First-principles data

Q: What does DFT-PBEsol give for BaSrZrTiO6 (Pmm2)?
A: The average volume per atom is 13.5 Å³/atom.

Task: estimate the rigid-ion Morse (force field) result for ZrSiO4 (Pmc21).
Answer: average volume per atom 17.5 Å³/atom
Experimentally, ZrSiO4 (I41/amd) has a volume of 10.97 Å³/atom (diffraction).

Q: What does r²SCAN+D3(BJ) give for AsI3 (R-3)?
A: The average volume per atom is 38.3 Å³/atom.
In the lab, it shows a volume of 40.19 Å³/atom (diffraction).

Q: What does rSCAN give for CdMgO2 (P4/mmm)?
A: The average volume per atom is 11.6 Å³/atom.